According to PBEsol, AlGa$_{2}$In$_{3}$P$_{6}$ in Pm (at a pressure of 1.5 GPa) has a hole mass (harmonic mean over directions) of 0.224 m_e. At the rMS-RPBEl level, VCo5Cu2 in I4/mmm (remark: doubtful: it includes the strain energy of another functional's geometry) shows a formation energy of 0.02 eV/atom. At the PET-MAD-S 1.6 (machine-learned potential) level, Nb2MoO8 in Cmm2 shows a volume of 14.0 Å³/atom. According to evGW0@r2SCAN, ZnCdMg$_{2}$Te$_{4}$ in Cm (-1.5% uniaxial deformation along [001]) has a calculated smallest direct gap of 2.749 eV. At the HSE06 level, WGe$_{2}$ (tungsten digermanide) in I4/mmm (under biaxial strain of +2.4% in the (001) plane) shows a density of states within about 0.2 eV of the Fermi level of 0.085 states/eV per atom, an energy relative to the unstrained cell of 22.94 meV/atom and a mean in-plane stress, positive in tension of 9.835 GPa. According to PBEsol, GaMnCo$_{2}$ in P4/mmm (ordered P4/mmm structure with 67% unlike-atom pairs) has a formation energy of -0.21 eV/atom. In experiments on GaMnCo2 (Fm-3m), the formation enthalpy is -120 kJ/mol (powder, 298 K, high-temperature direct synthesis calorimetry). According to PBEsol, Co4Fe3Ni in P-4m2 (remark: doubtful) has a magnetocrystalline anisotropy (positive for an easy axis) of -0.032 meV/atom and a magnetocrystalline anisotropy per volume (positive for an easy axis) of -0.473 MJ/m³. According to PBEsol+DMFT, SnVTa$_{2}$Se$_{8}$ in P3m1 has a calculated band gap of 0.00 eV. According to r2SCAN+D3(BJ), C$_{2}$H$_{2}$Cl$_{4}$ in P2$_{1}$/c (at a pressure of 1 GPa) has a calculated smallest direct gap of 5.409 eV. According to PET-OMAD-S (machine-learned potential), B$_{2}$SbAs in Cm (+3% uniaxial deformation along [100]) has an energy relative to the unstrained cell of 9.000 meV/atom and a uniaxial stress, positive in tension of 6.043 GPa. At the HSE06 level, ZrAu$_{3}$NaTe$_{4}$ in P$\bar{4}$2m shows a calculated band gap of 1.44 eV. According to r2SCAN, Au$_{2}$Ce$_{2}$O$_{2}$TeS in Imma has a density of states within about 0.4 eV of the Fermi level of 0.739 states/eV per atom, a spin polarisation near the Fermi level of 70.07 % and a largest spin moment on one atom of 0.617 μB. According to OFR2, wurtzite InP in P63mc (+1.5% shear strain between [0001] and [1-100]) has a hole mass (harmonic mean over directions) of 0.174 m_e, an energy relative to the unstrained cell of 0.460 meV/atom and a shear stress of 0.394 GPa. Measurements on InP (P63mc) find a hole mass of 0.81 m_e (nanostructure, along c, magneto-photoluminescence up to 29 T). At the WC level, KIF in I4/mmm shows an elastic constant C44 of -3.16 GPa. According to MACE-MPA-0 (machine-learned potential), ordered K$_{0.5}$Na$_{2.5}$As in Immm has a lowest optical phonon at the zone centre (negative if imaginary) of 51.74 cm⁻¹. At the PBEsol level, GaPtZrLi in F$\bar{4}$3m shows a mean electron effective mass of 1.94 m_e. At the r2SCAN level, Ag2CdSnSTe3 in Cc shows an elastic Debye temperature of 161.7 K. According to WC, ZrLuNO$_{2}$ in I2$_{1}$2$_{1}$2$_{1}$ (at a pressure of 8 GPa) has a calculated band gap of 2.18 eV. According to PBEsol+DMFT, Ni$_{2}$Rh$_{3}$ in R$\bar{3}$m has a largest lasting moment of a d shell in the paramagnet of 0.329 μB, a largest instantaneous moment of a d shell of 1.312 μB and a mass enhancement of the quasiparticles of 1.741. According to LAK, AlAuS$_{2}$ in R3m has a mean electron effective mass of 0.21 m_e. At the r2SCAN level, Gd2Ni2In in P4/mbm shows a volume of 20.2 Å³/atom. According to HSEsol, antiperovskite InSc$_{3}$N in Pm$\bar{3}$m has a calculated band gap of 0.00 eV. At the r2SCAN level, Pb$_{2}$ZnTi in P4/mmm shows a calculated band gap of 0.00 eV. At the AM05 level, ordered Mg$_{0.5}$Hg$_{0.5}$S in Pmc2$_{1}$ shows a formation energy of -0.82 eV/atom. At the PET-OMAD-S+D3(BJ) (machine-learned potential) level, monoclinic benzene (C$_{6}$H$_{6}$) (at a pressure of 1 GPa) (remark: without LO-TO splitting) shows a highest zone-center phonon frequency of 3100 cm-1. According to mBEEF, Zr2FeRh in Cmmm has a density of states within about 0.2 eV of the Fermi level of 0.564 states/eV per atom, a spin polarisation near the Fermi level of 27.51 % and a largest spin moment on one atom of 1.757 μB. According to HSE06, IrCs$_{4}$S$_{4}$ in C2/m (+3% uniaxial deformation along [100]) (remark: not the ground state) has a volume of 36.6 Å³/atom. According to GFN1-xTB (tight binding), Al$_{2}$Ga$_{4}$InAs$_{7}$ in R3m has a volume of 23.5 Å³/atom. According to r2SCAN, Ba2Mg5Si3 in P4mm has a density of 3.127 g/cm³, a mean distance to the nearest neighbour of 2.856 Å, a lattice constant a of 4.646 Å, a lattice constant c of 11.82 Å and a mean distance from the Ba site to its first shell of neighbours of 3.575 Å. At the r2SCAN level, CsIBr6 in R-3 shows a volume of 36.8 Å³/atom. According to PBEsol, NiRuNbSi$_{3}$ in R3m has a density of states within about 0.2 eV of the Fermi level of 0.450 states/eV per atom. At the PBEsol level, InYF$_{6}$ in R$\bar{3}$ shows a calculated band gap of 6.01 eV.